Computed values

MgZrN$_2$ [R-3m]
functional: DFT (r2SCAN)
computed bandgap: 1.4 eV

CaHg$_2$Zn$_2$Se$_5$ [I-4m2]
functional: GW (G0W0 from r²SCAN)
computed bandgap: 1.3 eV

Sc2TiSnO7 [Cm]
functional: hybrid DFT (HSE06)
computed bandgap: 5.9 eV

MgZn5S4Se2 [P3m1], +1% biaxial strain in the (0001) plane
functional: DD-PBE0
computed bandgap: 2.9 eV

GaAlBNAs$_2$ [Cm]
functional: N12
computed bandgap: 0.0 eV

VNbC$_2$ [Pmm2]
functional: DFT-PBEsol
computed bandgap: 0.0 eV

Ti$_2$NbC$_2$ [C2/c]
functional: HISS
computed bandgap: 0.0 eV

MgAgSe$_2$O$_6$ [C2/m], uniaxial strain ε = +2.4% along [100]
functional: DFT-PBEsol
computed bandgap: 0.0 eV

BAl$_2$As$_3$ [P3m1]
functional: hybrid DFT (HSE06)
computed bandgap: 1.2 eV

ScInW$_2$N$_6$ [Pm], (100)-plane biaxial strain: -1%
functional: hybrid DFT (HSE06)
computed bandgap: 2.5 eV

Ni4HgSb [C2/m]
functional: DFT (r2SCAN)
computed bandgap: 0.0 eV

Li$_6$ZrSn [Amm2]
functional: hybrid DFT (HSE06)
computed bandgap: 0.0 eV

Sc$_4$CuAgGa$_6$ [Fmm2]
functional: DFT-PBEsol
computed bandgap: 0.0 eV

potassium lanthanum sulfide (KLaS$_2$) [R-3m], uniaxial strain ε = +3% along [1-100]
functional: PBEsol+D3
computed bandgap: 2.4 eV
experiment: KLaS2 (R-3m): optical gap = 3.82 eV (at room temperature, from the photoluminescence excitation spectrum, on a lightly Eu-doped single crystal)

HfCuSn [P6$_3$mc], +2% strain along [1-100], no Poisson relaxation
functional: hybrid DFT (HSE06)
computed bandgap: 0.0 eV

silicon (Si) [Ia-3], +3% strain along [001], no Poisson relaxation
functional: DFT (r2SCAN)
computed bandgap: 0.0 eV
experiment: unstrained Si (BC8, Ia-3): band gap = 0.03 eV (direct)